Relaxed structures from a DFT study of AlAs (F-43m) with Ge on 6.25% of the Al sites (1.4×10²¹ cm⁻³); periodic array of neutral dopants, at the undoped r2SCAN lattice

They can include metastable forms, forms that only their symmetry keeps from distorting, and reference structures, such as a clean host or a free molecule. Many lattices were held, and may come from another functional.

A doped cell (Al15GeAs16, net moment 0.9 μB), relaxed in r2SCAN on the undoped crystal's lattice:
{"group": "I-43m", "cell": {"a": 11.357}, "sites": [["Al", "6b", 0, 0, 0.5], ["Al", "24g", 0.0005, 0.2511, 0.7489], ["As", "8c", 0.1289, 0.1289, 0.1289], ["As", "24g", 0.1246, 0.1246, 0.6251], ["Ge", "2a", 0, 0, 0]]}
